Simulation summary

Ti3SbO2 (P-3m1), at 6 GPa by hybrid DFT (HSE06) → cell volume per atom 12 Å³ per atom
HfSiSe (P4/nmm, No. 129), biaxially strained by +1% in the (100) plane by DFT (r2SCAN) → cell volume per atom 18 Å³ per atom [measured: unstrained HfSiSe (P4/nmm): volume 18.27 Å³/atom (diffraction)]
Cd2Hg2STe3 (P3m1, No. 156) by Stillinger-Weber (force field) → cell volume per atom 31 Å³ per atom
PbSnSe3 (Amm2, No. 38) by DFT (r2SCAN) → cell volume per atom 33 Å³ per atom
Mo4GaGeC2 (P-6m2, No. 187), -1.5% uniaxial deformation along [0001] by PET-MAD-S 1.6 (machine-learned potential) → cell volume per atom 13 Å³ per atom
CaGa2S4 (I422) by MS2 → cell volume per atom 22 Å³ per atom [measured: CaGa2S4 (P21/c): volume 22.55 Å³/atom (270 K, diffraction)]
Zr3TaNb8 (R3m), +1% biaxial strain in the (10-10) plane by DFT (r2SCAN) → cell volume per atom 20 Å³ per atom
Mn2Pd3Au3 (Pmmm, No. 47) by hybrid DFT (HSE06) → cell volume per atom 16 Å³ per atom